Task: estimate the rev-vdW-DF2 result for a 2D slab of GST124 (GeSb2Te4) (space group R3m, no. 160) (2 monolayers) (remark: doubtful).
Answer: work function 5.30 eV

Q: What does GGA-PBEsol give for the (001) surface of tantalum disilicide (TaSi2) (space group I4/mmm, no. 139) (8.2 Å thick)?
A: The work function is 4.15 eV.
In the lab, TaSi2 (P6222) shows a work function of 4.71 eV (298 K).

Task: estimate the GGA-PBE result for a 2D slab of SSe2SnTeZr (remark: doubtful).
Answer: work function 5.44 eV

Q: What does DFT-LDA give for the (100) surface of NiAl2 (space group C2/m) (6.3 Å film)?
A: The work function is 4.51 eV.

Task: estimate the GGA-PBE result for the (100) surface of tetrapalladium sulfide (Pd4S) (space group P-42_1c, no. 114) (5.1 Å thick).
Answer: work function 5.06 eV

Task: estimate the GGA-PBEsol result for Au2Ti(110) (space group I4/mmm, no. 139) (7.2 Å thick).
Answer: work function 4.78 eV

Task: estimate the GGA-PBE result for AlCu2Mo(110) (space group P4/mmm, no. 123) (5.9 Å thick).
Answer: work function 4.48 eV

Task: estimate the GGA-PBE result for CeOPRu(100) (space group P4/nmm, no. 129) (6.0 Å thick).
Answer: work function 3.70 eV

Q: What does GGA-PBEsol give for the (11-20) surface of titanium (Ti) (space group P6/mmm, no. 191) (4.5 Å thick)?
A: The work function is 4.01 eV.
In the lab, Ti (P63/mmc) shows a work function of 4.1 eV (approximate value, photoelectric threshold).

Task: estimate the PBE+D3 result for the (111) surface of gold (Au) (9.4 Å thick).
Answer: work function 5.22 eV
Measurements on the (111) surface of Au (Fm-3m) find a work function of 5.5 eV ((111) face, two-photon photoemission).

Task: estimate the GGA-PBE result for CoCu(100) (space group C2/m, no. 12) (8.2 Å thick).
Answer: work function 4.83 eV

Task: estimate the GGA-PBEsol result for a (111)-oriented film of ordered Mg0.75Cd0.25 (thickness ~13 Å, Al replacing the outermost Cd atoms).
Answer: work function 3.88 eV